Computed values

formula; symmetry; case; method; remark; refractive index; birefringence; measured
TiBa2Ge2O8; Cmm2, orthorhombic; -; DFT-LDA; of the electrons alone, at long wavelengths; 1.89; 0.0342; -
α-KNO3; Pnma, orthorhombic; -; r2SCAN0; of the electrons alone, at long wavelengths; 1.42; 0.149; refractive index 1.335 (at 589 nm, lower of two listed indices), size of the birefringence 0.17 (orthorhombic nitre, at 589 nm)
alpha-BeO; -; -; PBE+D3; of the electrons alone, at long wavelengths; 1.76; 0.0183; refractive index 1.73, size of the birefringence 0.014 (single crystal)
ferroelectric NbLiO3; -; -; PBE+D3; of the electrons alone, at long wavelengths; 2.31; 0.0522; refractive index 2.15 (at 1300 nm), size of the birefringence 0.09 (single crystal, at 589 nm)
α-BiB3O6; -; on the r2SCAN+rVV10 structure; r2SCAN meta-GGA; of the electrons alone, at long wavelengths; 1.86; 0.162; refractive index 1.8111 (at 589 nm, middle principal value)
BiMg2VO6; Pnma; -; revPBE; of the electrons alone, at long wavelengths; 1.96; 0.180; -
rock-salt AgBr; Fm-3m; -; revPBE; of the electrons alone, at long wavelengths; 2.35; 0.000; refractive index 2.252 (bromargyrite, at 589 nm)
YIG (Fe5Y3O12); -; on the r2SCAN structure; HSE06 hybrid DFT; on the structure from r²SCAN, of the electrons alone, at long wavelengths; 2.14; 0.000; refractive index 2.22 (single crystal, at 1153 nm)
cubic double perovskite WMgBa2O6; -; -; DFT (PBE); of the electrons alone, at long wavelengths; 2.13; 0.000; -
cubic GaP; -; -; DFT-LDA; of the electrons alone, at long wavelengths; 3.26; 0.000; refractive index 3.0137 (at 4000 nm, minimum deviation)
chalcopyrite InAgSe2; I-42d, tetragonal; on the r2SCAN+rVV10 structure; r2SCAN+rVV10 with independent particles and r2SCAN+rVV10's gap; at long wavelengths; 2.98; 0.0313; refractive index 2.62 (chalcopyrite, at 10600 nm), size of the birefringence 0.003 (ne > no)
WZnBa2O6; Fm-3m, cubic; on the r2SCAN structure; r2SCAN with independent particles and HSE06's gap, at 589 nm; -; 2.19; 0.000; -
rock-salt RbBr; Fm-3m; -; DFT (PBEsol); of the electrons alone, at long wavelengths; 1.61; 0.000; refractive index 1.532 (at 2000 nm)
CdSb; Pbca, orthorhombic; -; r2SCAN meta-GGA; of the electrons alone, at long wavelengths; 4.55; 0.187; refractive index 4.7 (single crystal, along a, polarised mid-infrared interference fringes)
NbTbBa2O6; I4/m, tetragonal; -; revPBE+D3; of the electrons alone, at long wavelengths; 2.19; 0.0216; -
Dy-211 (CuDy2BaO5); -; -; HSEsol; of the electrons alone, at long wavelengths; 2.07; 0.0605; -